formula	symmetry	method	remark	volume [Å³ per atom]	expt.
antifluorite Na₂Se	-	BLYP	-	27.5	volume 26.31 Å³/atom (diffraction)
monoclinic Tl₂BiP₂S₇	C2/c, #15	revPBE+D3	D3 may have made this false; it relaxed far from the starting structure	25.7	volume 25.30 Å³/atom (175 K, diffraction)